Sn2GeSeTe2 [P3m1, #156], -2% (0001) biaxial strain by PET-MAD-S 1.6 (machine-learned potential) → volume per atom 29.5 Å^3/atom
CdS [P3m1, #156] by GGA-PBEsol → volume per atom 24.8 Å^3/atom [experimental value: CdS (F-43m): volume = 24.81 Å³/atom (diffraction)]
La6Al2O [Fm-3m, #225] by GGA-PBEsol → volume per atom 27.1 Å^3/atom
ZnBi2O4 [C2/m, #12] by GGA-PBEsol → volume per atom 14.9 Å^3/atom
1:2 ordered perovskite Ba3MgTa2O9, pressure: 6 GPa by GGA-PBEsol → volume per atom 13.0 Å^3/atom [experimental value: Ba3MgTa2O9 (P-3m1) at ambient pressure: volume = 13.65 Å³/atom (diffraction)]
Ba2LaIrO6 [C2/m], +0.5% biaxial strain in the (001) plane by r²SCAN → volume per atom 15.8 Å^3/atom
AuIn2 [Pnma, #62], -1% (001) biaxial strain by PET-MAD-S 1.6 (machine-learned potential) → volume per atom 22.3 Å^3/atom [experimental value: unstrained AuIn2 (Fm-3m): volume = 22.91 Å³/atom (diffraction)]
In3Al3As4P2 [Cm], at 2 GPa by PET-MAD-S 1.6 (machine-learned potential) → volume per atom 24.0 Å^3/atom